First-principles data

compound & space group & system & functional & remark & result & experiment \\
\hline
monoclinic BiSb5Te9 & No. 8 & two-dimensional (2D) nanosheet, 2 layers & rev-vdW-DF2 & - & electron band mass 0.08 m0 & - \\
LiAlS2 & P3m1 & (11-20) surface, 11.3 Å film & DFT (PBEsol) & - & electron affinity (EA) 3.7 eV & - \\
trigonal zirconium(IV) telluride & No. 164 & two-dimensional (2D) nanosheet, 1 layer & DFT-LDA & - & DOS within ~0.2 eV of EF 0.345 states/eV per atom & - \\
antifluorite dimagnesium germanide & - & (311)-oriented surface, 9.6 Å film & r2SCAN meta-GGA & - & work function Φ 4.0 eV & - \\
SnPt2S2Te3Se & - & two-dimensional (2D) nanosheet & DFT-LDA & doubtful & E_vac − E_VBM 5.5 eV & - \\
monoclinic InGaAlBN4 & No. 6 & - & DFT (PBE) & - & theoretical band gap Eg 1.4 eV & - \\
B2 CoAl & Pm-3m & (110) surface, 8.0 Å film & r2SCAN meta-GGA & - & work function Φ 4.9 eV & - \\
monoclinic Ni2Cu5 & No. 12 & - & DFT (PBEsol) & - & DOS within ~0.2 eV of EF 0.520 states/eV per atom & - \\
monoclinic HfTaSe4 & No. 10 & two-dimensional (2D) nanosheet, 1 layer & DFT-LDA & - & DOS within ~0.2 eV of EF 0.399 states/eV per atom & - \\
trigonal ordered Mg0.5Cd0.5S & No. 156 & (11-20)-oriented surface, 6.1 Å film & DFT (PBEsol) & - & E_vac − E_VBM 6.2 eV & - \\
NaBiS2 & R-3m & (11-20) surface, 8.0 Å film & PBE+D3(BJ) & doubtful: it includes the strain energy of another functional's geometry & E_surf 0.6 J m-2 & - \\
hexagonal ordered Cs0.5Rb0.5MgBr1.5I1.5 & No. 187 & - & BLYP+D3 & - & Debye characteristic temperature from elastic data 156.9 K & - \\
trigonal ordered Sc0.5Al0.5N & No. 156 & (11-20)-oriented surface, 6.7 Å film & DFT-LDA & doubtful: it includes the strain energy of another functional's geometry & E_surf 1.7 J m-2 & - \\
CoPt3Cu2 & P3m1 & Ir substituting for Pt (next to 3 Co and 9 Pt), 16.7% Ir & DFT (PBEsol) & - & DOS within ~0.4 eV of EF 0.842 states/eV per atom; spin polarization near the Fermi level -23.73 %; total spin moment per cell 4.044 Bohr magnetons; maximum spin magnetic moment on a single atom 1.829 Bohr magnetons & - \\
hexagonal close-packed yttrium & - & (10-10)-oriented surface, 12.5 Å film & r2SCAN meta-GGA & - & DOS within ~0.2 eV of EF 1.645 states/eV per atom & - \\
cubic BaSrScTaO6 & No. 216 & - & DFT (PBE) & - & volume per atom 14 A^3/atom & - \\
InLiO & Cmmm & Mg substituting for In, under -0.8% of biaxial strain in the (110) plane (on the ordered crystal's own axes), 1 in 8 & DFT (PBEsol) & - & substitution energy -1.2 eV & - \\
wurtzite aluminium antimonide & No. 186 & (11-20)-oriented surface, 13.0 Å film & DFT (PBEsol) & - & electron affinity (EA) 4.0 eV & AlSb (cubic, F-43m): electron affinity = 3.6 eV \\
rhombohedral ordered In0.5Al1.5O3 & No. 146 & neutral Al-site vacancy (V_Al) (site 2 of 3), 40-atom cell & DFT (PBEsol) & - & total spin moment per cell 3 Bohr magnetons; maximum spin magnetic moment on a single atom 0.302 Bohr magnetons & - \\
monoclinic WSSe & No. 8 & two-dimensional (2D) nanosheet, 1 layer & DFT-LDA & - & theoretical band gap Eg 1.7 eV & WSSe (P3m1): optical gap = 1.9 eV (film, 1 layer, 0 K, photoluminescence) \\
thenardite (disodium sulfate) & - & (001)-oriented surface, 15.4 Å film & WC & - & E_vac − E_VBM 6.8 eV & - \\
Hf2S3Se & Cm & sheet, 3 layers & rVV10 & - & energy of cleavage 0.4 J m-2 & - \\
tetragonal cadmium selenochromite & No. 141 & Au substituting for Cd (Au_Cd), 1 in 4 & r2SCAN meta-GGA & doubtful: the moment doesn't fit the electron count, so bands are partly filled on this k-mesh & total spin moment per cell 23.18 Bohr magnetons; maximum spin magnetic moment on a single atom 3.164 Bohr magnetons & - \\
rhombohedral ordered PbS0.8Se0.2 & No. 166 & (11-20)-oriented surface, 8.4 Å film & DFT (PBE) & - & E_vac − E_VBM 4.6 eV & - \\
tetragonal Hf2SiAs3 & No. 115 & Ge substituting for As (Ge_As) (8-fold site), 1 in 12 & r2SCAN meta-GGA & - & DOS within ~0.4 eV of EF 0.276 states/eV per atom & - \\
GaScN2 & P-4m2 & neutral Ga vacancy, 32-atom cell & HSEsol & - & theoretical largest energy gap near the Fermi level 1.595 eV; theoretical HOMO-LUMO energy gap ΔEHL 0.826 eV; total spin moment per cell 3 Bohr magnetons; maximum spin magnetic moment on a single atom 0.489 Bohr magnetons & - \\
mohite (dicopper tin trisulfide) & - & (010)-oriented surface, 17.1 Å film & DFT-LDA & - & theoretical band gap Eg 0.1 eV & - \\
tetragonal Fe4Co & No. 87 & - & DFT (PBE) & - & cell parameter a 6.373 Å; unit-cell parameter c 2.848 Å & - \\
tetragonal SrBiS2F & No. 129 & - & SevenNet-l3i5+D3(BJ) (machine-learned potential) & - & volume per atom 23 A^3/atom & volume = 22.98 Å³/atom (300 K, diffraction) \\
α-PbO & P4/nmm & - & DFT-LDA & - & volume per atom 19 A^3/atom & volume = 19.88 Å³/atom (300 K, diffraction) \\
monoclinic Hf4PtCd & No. 12 & - & r2SCAN meta-GGA & - & DOS within ~0.2 eV of EF 0.546 states/eV per atom & - \\
Y2TaNbO8 & Immm & - & DFT (PBE) & - & electron band mass 1.06 m0 & - \\